According to r2SCAN+U+rVV10, Co2CrBr6 (Pc, #7) has a current spin polarization along the optimal direction of 0.0 %, a maximum altermagnetic spin splitting of 0.00 eV, a mean altermagnetic band splitting of 0.000 eV and a stabilization energy of the best altermagnetic state over the best non-altermagnetic state of -7.6 meV per magnetic atom. According to r2SCAN0, cubic potassium hexafluorosilicate has a calculated Eg of 11.36 eV. Experiment gives K2SiF6 (Fm-3m) an optical gap of 9.6 eV (powder, 7.3 K, exciton peak in synchrotron VUV luminescence excitation spectrum). According to PBE, VWB3 (Cmcm, #63) has a net magnetization of 0.00 Bohr magnetons per atom. According to r2SCAN+rVV10, NiWN2 (P63/mmc) has a cell volume per atom of 9.5 Å³ per atom. At the PBE level, TaPt3 (P63/mmc, #194) shows a formation energy from the elements of -0.70 eV atom⁻¹. According to r2SCAN+D4, trichloroisocyanuric acid (C2/c, #15) has a cell volume per atom of 15.8 Å³ per atom. At the r²SCAN level, CsNa2As (Fm-3m) shows a formation energy from the elements of -0.41 eV atom⁻¹. According to r2SCAN+U, carobbiite (potassium fluoride) has a cell volume per atom of 18.8 Å³ per atom. When it is measured, the volume is 19.11 Å³/atom (diffraction).